Calculated properties

1. FeS (P63/mmc): r2SCAN (remark: doubtful: a missing or small moment may come from starting with too little spin, or none) N(E) within ~0.2 eV of E_F 0.807 states/eV per atom, Fermi velocity averaged over the Fermi surface 2.763 10⁵ m/s
2. TaWIr3Co3 (Amm2): r2SCAN maximum distance from W to its first-shell neighbors 2.762 Å
3. CdHfF6 (Fm-3m, No. 225): HSE06 median photon energy of the optical transitions 14.85 eV
4. Sr2AuP (R3m, No. 160): PBEsol effective mass of electrons 0.36 m_0
5. C2H6Hg2O6Te2 (C2/c, No. 15), under 6 GPa: RS-DDH calculated E_g^dir 3.301 eV
6. Ba2Mg4InSn3 (P-4m2, No. 115): r2SCAN calculated band gap E_g 0.00 eV
7. CoRu2Ag (P4/mmm, No. 123), lattice parameters set to CoRu2Cu values: PBEsol nearest-neighbor distance averaged over all atoms 2.479 Å, mean distance between the silver site and the 12 closest atoms 2.674 Å
8. Sc2GaAlN4 (I-4, No. 82), uniaxial [110] strain of +3%: HSE06 calculated E_g^dir 4.173 eV
9. Ir7Pb (Fm-3m, No. 225): PET-OMAD-S (machine-learned potential) ΔH_f 0.26 eV atom⁻¹
10. Sr2ScNbO6 (Fm-3m, No. 225): SevenNet-l3i5 (machine-learned potential) B_0 151 GPa
11. Ba4AgAuO6 (Cmcm, No. 63), under 20 GPa: PET-OMAD-S (machine-learned potential) atomic volume 14.9 Å³/atom
12. silver gallium ditelluride (P-4m2, No. 115): mBJ absorption edge at α = 10 μm⁻¹ 1.876 eV, R at 589 nm 27.07 %, n at 589 nm 3.002, extinction coefficient k at 589 nm 0.670, n at 193 nm 1.640, extinction coefficient k at 193 nm 2.225; vs observed: AgGaTe2 (I-42d): refractive index 3 (infrared refractive index)
13. Li2ZnSiS2Te2 (C2): HSE06 calculated band gap E_g 2.71 eV
14. TaNbCN (Cm, No. 8): MS-PBEl N(E) within ~0.4 eV of E_F 0.301 states/eV per atom
15. AuCrS2 (P2/c, No. 13): PBEsol (remark: not the ground state) G_VRH 33.67 GPa, Hill-averaged Young's modulus 89.94 GPa, max. atomic spin moment m_s 2.708 μ_B, Poisson's ratio (Voigt–Reuss–Hill average) 0.336, isotropic aggregate V_P 4.333 km/s, shear sound speed (polycrystalline) 2.154 km/s
16. Rb2K2ZnP2 (R-3m), +2.4% uniaxial strain along [1-100]: HSE06 calculated band gap E_g 1.43 eV
17. epsilon-Cu3Sn (Pmmn): PBEsol ΔH_f -0.02 eV atom⁻¹; vs observed: formation enthalpy -32.8 kJ/mol, or -0.085 eV/atom (orthorhombic Cu3Ti type)
18. Mg3La4Sn (R-3m, No. 166): LDA calculated band gap E_g 0.00 eV
19. KRbU2O6 (Fm-3m, No. 225): PBEsol+SOC total magnetic moment per atom 0.15 μB per atom
20. Pb3Be2S5 (C2/m, No. 12): N12 effective mass of electrons 0.28 m_0
21. Ti3NP (I4/mcm, No. 140): MACE-MPA-0 (machine-learned potential) ΔH_f -1.16 eV atom⁻¹
22. CaMg2Hg3O6 (C2/m, No. 12): DD-RSH-CAM+SOC calculated E_g^dir 4.756 eV
23. FeRh2In (P4/mmm, No. 123), P4/mmm configuration, 67% heteroatomic pairs: PET-OMat-S (machine-learned potential) energy relative to the Fm-3m ordering 34.33 meV per atom
24. VAsSiO (Pmma, No. 51): SOGGA11 total magnetic moment per atom 0.33 μB per atom